Simulation summary

* rhombohedral RuCo₃Si₄ (R3), +5.4% shear strain between [1-100] and [0001]: PBEsol computed band gap E_g 0.00 eV
* GeSb₂S₄, nanosheet: rev-vdW-DF2 (remark: doubtful: the gap is so narrow that the bands may be crossed or inverted) computed band gap E_g 0.07 eV
* trigonal ordered CdS₀.₅Se₀.₅ (P3m1): PBEsol computed band gap E_g 0.66 eV
* orthorhombic ordered Hf₀.₂₅Zr₀.₂₅Ti₀.₅O₂ (C222), +2% biaxial strain in the (100) plane: r2SCAN computed band gap E_g 2.67 eV
* orthorhombic BaTeF₆ (Fdd2), -1% uniaxial strain along [010]: HSE06@PBE computed band gap E_g 7.16 eV
* ZrSnS₂Se₂, nanosheet: HSE06 computed band gap E_g 0.63 eV
* tetragonal TaTiRu₂ (P4/mmm), -1.5% biaxial strain in the (100) plane: LAK computed band gap E_g 0.00 eV
* tetragonal SmAuSi (P4/nmm): PBE computed band gap E_g 0.00 eV
* rhombohedral SnMgSTe (R3m), -1% biaxial strain in the (0001) plane: HSE06@PBE computed band gap E_g 0.41 eV
* cubic Ni₇Ru (Im3̄m): PBE computed band gap E_g 0.00 eV
* trigonal TiSiC₂ (P3m1): GW (G₀W₀@PBE) computed band gap E_g 1.68 eV
* hexagonal FeBC (P6̄m2): PBE computed band gap E_g 0.00 eV
* orthorhombic YAl₃N₄ (Cmmm), +3% biaxial strain in the (001) plane: LDA computed band gap E_g 1.57 eV
* TiSiO4 (Cmmm), -1% uniaxial strain along [001]: GW (G₀W₀@PBE) computed band gap E_g 2.71 eV
* rutile zinc difluoride (P4₂/mnm), -1.5% uniaxial strain along [001]: HSE06@PBE computed band gap E_g 5.98 eV [expt.: unstrained ZnF2 (P42/mnm): band gap 7.0 eV]
* PtTl4 (Im-3m), at 1 GPa: LAK computed band gap E_g 0.00 eV
* orthorhombic TiSi₂O₆ (C222), on the lattice of SnSi2O6: HSE03 computed band gap E_g 5.55 eV
* α-nickel monosulfide (P6₃/mmc), +2.4% biaxial strain in the (0001) plane: PBE computed band gap E_g 0.00 eV [expt.: unstrained NiS (hexagonal NiAs-type, low-temperature phase, P63/mmc): band gap 0.15 eV (single crystal, optical reflectivity)]
* monoclinic ordered MgSn₀.₅Ge₀.₅N₂ (Pc): HSE06@PBE computed band gap E_g 3.00 eV
* cubic sodium thioantimonate (I4̄3m), +2% uniaxial strain along [111], other dimensions held: PBEsol computed band gap E_g 1.85 eV
* trigonal AgCu (P3m1): r2SCAN computed band gap E_g 0.00 eV
* hexagonal rubidium nickel chloride (P6₃/mmc), +1% uniaxial strain along [0001]: PBEsol computed band gap E_g 0.94 eV
* monoclinic ordered ZnS₀.₆Se₀.₄ (Cm), +1% uniaxial strain along [001]: mBJ computed band gap E_g 3.16 eV
* trigonal ScBN₂ (P3m1): LDA computed band gap E_g 2.16 eV
* NaSnN (P63mc): GW (G₀W₀@PBE) computed band gap E_g 1.63 eV
* wurtzite BeTe (P63mc), -1.5% biaxial strain in the (0001) plane: GW (G₀W₀@PBEsol) (remark: doubtful: the step to a band edge, which was taken from another method's bands, may not hold here) computed band gap E_g 2.75 eV [expt.: unstrained BeTe (zinc blende, F-43m): band gap 2.8 eV (300 K, indirect, optical reflection)]
* Cd2ZnF6 (Immm), at 3 GPa: LDA computed band gap E_g 2.92 eV
* monoclinic selenium disulfide (C2), P1 order with 33% unlike pairs: GW (G₀W₀@PBE) computed band gap E_g 2.20 eV
* L10 TiGa, -1.2% biaxial strain in the (001) plane: r2SCAN computed band gap E_g 0.00 eV
* hexagonal zinc germanium nitride (P6̄m2): PBEsol+D3+SOC computed band gap E_g 0.00 eV [expt.: ZnGeN2 (Pna21): band gap 3.2 eV]
* rhombohedral PdAuAgSn (R3̄m): PBEsol computed band gap E_g 0.00 eV
* matlockite PbFCl, at 2 GPa: PBEsol computed band gap E_g 3.35 eV [expt.: PbFCl (P4/nmm) at ambient pressure: band gap 5.2 eV (single crystal, reflection spectroscopy)]